| Compound | Symmetry | System | Functional | Result | experiment |
|---|---|---|---|---|---|
| Mn₂CoGa | F4̄3m | - | r²SCAN | cell parameter a 5.893 angstrom | a = 5.862 Å (polycrystal, powder XRD) |
| Ag₅BiTe₆ | C2/m | - | r²SCAN | cell parameter a 7.313 angstrom; b-axis length 12.58 angstrom; lattice parameter c 7.331 angstrom; D_calc 7.931 g/cc; mean nearest-neighbor separation 2.880 angstrom; β (conventional cell) 110.0 deg | - |
| HgGa₂Se₂Te₂ | C2 | - | HSE06 | cell parameter a 8.376 angstrom; b-axis length 11.32 angstrom; lattice parameter c 5.992 angstrom | - |
| PdNiCuIn₂ | P3m1 | silver atom occupying a palladium lattice site (Ag_Pd) (next to 4 Cu, 4 In and 3 Ni), 25% Ag doping | r²SCAN | cell parameter a 4.332 angstrom; lattice parameter c 10.62 angstrom; average bond length at the dopant site (11 nearest neighbors) 2.788 angstrom; atomic volume change ΔΩ/Ω0 0.945 % | - |